Benchmark for ZrCl4 (P2/c)

Cohesive energy. Calculations give 4.36 eV/atom with diffusion Monte Carlo, on the r²SCAN+rVV10 structure, 4.11 eV/atom with RPA, on the r²SCAN+rVV10 structure, 4.26 eV/atom with r2SCAN and 4.41 eV/atom with r²SCAN+rVV10. In the lab it is 4.28 eV per atom (heats of formation).

Volume. Calculations give 34.54 Å³/atom with PET-OMat (a learned potential that was trained on PBE), at its own relaxed structure and not DFT's, 26.85 Å³/atom with HSE06+D3, 35.12 Å³/atom with HSE06, 30.8 Å³/atom with HSEsol, 25.61 Å³/atom with PET-OMAD-S+D3(BJ) (machine-learned potential), 28.43 Å³/atom with MACE-MPA-0+D3(BJ) (machine-learned potential), 35.7 Å³/atom with PBE, 24.71 Å³/atom with LDA, 30.52 Å³/atom with PBEsol, 35.1 Å³/atom with PBE0, 27.27 Å³/atom with r²SCAN+D3(BJ), 27.19 Å³/atom with vdW-DF-cx, 28.54 Å³/atom with SCAN and 29.46 Å³/atom with r2SCAN. Experiment gives 27.82 Å³/atom (diffraction).

Formation energy. Calculations give -2.09 eV/atom with PET-OMATPES (a learned potential that was trained on r²SCAN), at its own relaxed structure and not DFT's, -1.871 eV/atom with PBEsol, -1.983 eV/atom with HSE06, -1.984 eV/atom with rev-vdW-DF2, -2.025 eV/atom with optB86b-vdW, -2.119 eV/atom with vdW-DF-cx, -1.971 eV/atom with BEEF-vdW, with its ensemble's spread, -2.102 eV/atom with r2SCAN, -2.038 eV/atom with r²SCAN-L, -1.897 eV/atom with SevenNet-l3i5+D3(BJ) (machine-learned potential), -2.009 eV/atom with MACE-MPA-0+D3(BJ) (machine-learned potential), -1.988 eV/atom with PBE0, -1.868 eV/atom with PBE and -2.111 eV/atom with PET-OMat-S+D3(BJ) (machine-learned potential). Experiment gives -230 kcal/mol, or -1.99 eV/atom (formation enthalpy, 298 K), -979.8 kJ/mol, or -2.031 eV/atom (formation enthalpy, monoclinic, 298 K) and -980.5 kJ/mol, or -2.032 eV/atom (formation enthalpy, single crystal, 298 K).